Computed values

TiMoRu<sub>3</sub>Ir<sub>3</sub> (P4mm, tetragonal) was studied in vdW-DF2, where its calculated band gap equals 0.00 eV.
HfZr<sub>2</sub>Ti<sub>3</sub>N<sub>6</sub> (C2/m, monoclinic) (-1.5% isotropic strain within the (001) plane) was studied in PBEsol, where its density of electronic states g(E) within roughly 0.4 eV on either side of the Fermi level equals 0.405 states/eV per atom, its ΔE vs. the undeformed cell equals 9.209 meV/atom and its mean in-plane stress σ<sub>∥</sub> (positive = tensile) equals -9.122 GPa.
Experimentally, unstrained KTaO3 (Pm-3m) has a smallest direct gap of 4.35 eV (single crystal, spectroscopic ellipsometry). cubic KTaO<sub>3</sub> (+0.8% isotropic strain within the (001) plane) was studied in PBE0@PBE, where its calculated lowest direct bandgap equals 5.154 eV.
MgHgSe2 (R3m) (on the lattice of MgHgS2) was studied in r2SCAN (remark: without LO-TO splitting), where its maximum zone-center phonon frequency (no LO-TO splitting) equals 347 cm-1.
Experiment gives NaTaO3 (Pnma) a density of 7.127 g/cm³ (single crystal). NaTaO<sub>3</sub> (R3c, rhombohedral) was studied in PBEsol, where its lattice constant a equals 5.500 angstrom, its lattice constant c equals 13.61 angstrom, its calculated density equals 7.039 g/cc and its mean nearest-neighbour (NN) spacing equals 2.052 angstrom.
Within r2SCAN+rVV10, ordered PbS₀.₂₅Se₀.₂₅Te₀.₅ (Pm, no. 6) is found to have a calculated band gap of 0.78 eV.
Within PBEsol, Al<sub>4</sub>PAs<sub>2</sub>Sb (Pm, monoclinic) (+2.4% strain applied along the [001] axis) (remark: doubtful) is found to have a hole effective mass (harmonic mean over directions) of 0.378 m_0.
Within r2SCAN+rVV10, Ta<sub>2</sub>Nb<sub>2</sub>MoC<sub>5</sub> (R-3m, rhombohedral) is found to have a density of electronic states g(E) within roughly 0.2 eV on either side of the Fermi level of 0.376 states/eV per atom.
Al<sub>3</sub>P<sub>2</sub>As (P3m1, trigonal) was studied in GFN1-xTB (tight binding), where its cell volume per atom equals 21.5 Å³/atom.
SnPtS4 (P2/m) was studied in PBE, where its calculated lowest direct bandgap equals 1.060 eV.
Zn2TeS (Cm) was studied in rev-vdW-DF2 (remark: doubtful: it includes the strain energy of another functional's geometry), where its heat of formation equals -0.61 eV per atom.
Fe<sub>2</sub>CoNi (P4/mmm, tetragonal) was studied in r2SCAN (remark: doubtful: it includes the strain energy of another functional's geometry), where its heat of formation equals -0.09 eV per atom.
Within r2SCAN, SnSi<sub>2</sub>CGe<sub>2</sub> (P3m1, trigonal) (-2% strain applied along the [0001] axis) (remark: doubtful) is found to have a density of electronic states g(E) within roughly 0.4 eV on either side of the Fermi level of 0.083 states/eV per atom.
pyrite-type PdSe<sub>2</sub> (-1.5% isotropic strain within the (110) plane) was studied in optB86b-vdW, where its density of electronic states g(E) within roughly 0.4 eV on either side of the Fermi level equals 0.573 states/eV per atom.
Within PBEsol, ZrSi<sub>3</sub>O<sub>8</sub> (P-4m2, tetragonal) (-3% isotropic strain within the (001) plane) is found to have an electron effective mass m* of 0.81 m_0.
Within GW (G0W0 from PBE), Si<sub>5</sub>Ge<sub>3</sub> (P-43m, cubic) (at p = 1.5 GPa) is found to have a calculated band gap of 0.88 eV.
Within PET-MAD-S 1.6+D3(BJ) (machine-learned potential), Sr<sub>2</sub>H<sub>2</sub>ClBr (P4mm, tetragonal) (-1.6% strain applied along the [100] axis) is found to have a ΔE vs. the undeformed cell of 0.932 meV/atom and a σ (uniaxial, tension positive) of -0.909 GPa.
La<sub>3</sub>TiAl<sub>2</sub>O<sub>9</sub> (P4/mmm, tetragonal) was studied in PBE (remark: doubtful: it includes the strain energy of another functional's geometry), where its heat of formation equals -3.21 eV per atom.
Zn2In2O5 (P63/mmc) was studied in PBEsol, where its heat of formation equals -1.51 eV per atom.
SrAl2SnO6 (I-42m) (at 6 GPa) was studied in PBE+D3, where its calculated lowest direct bandgap equals 1.098 eV.
Zr<sub>3</sub>Ta<sub>3</sub>Ga<sub>4</sub> (Amm2, orthorhombic) (+1.6% isotropic strain within the (001) plane) was studied in PBE, where its cell volume per atom equals 18.6 Å³/atom.
InScO<sub>3</sub> (P6<sub>3</sub>/mmc, hexagonal) was studied in PBEsol, where its calculated density equals 5.427 g/cc, its mean nearest-neighbour (NN) spacing equals 2.078 angstrom, its lattice constant a equals 3.425 angstrom, its lattice constant c equals 12.52 angstrom and its mean distance d<sub>avg</sub> of the 5 nearest atoms from the Sc site equals 2.028 angstrom.
WMo2Si6 (C222) (+2% uniaxial strain along [100]) was studied in PBE, where its cell volume per atom equals 13.8 Å³/atom.
Within PBE, ScTlAs<sub>2</sub> (P3m1, trigonal) (at p = 4 GPa) is found to have a calculated density of 6.611 g/cc, a mean nearest-neighbour (NN) spacing of 2.664 angstrom and a mean distance d<sub>avg</sub> of the 4 nearest atoms from the Tl site of 2.709 angstrom.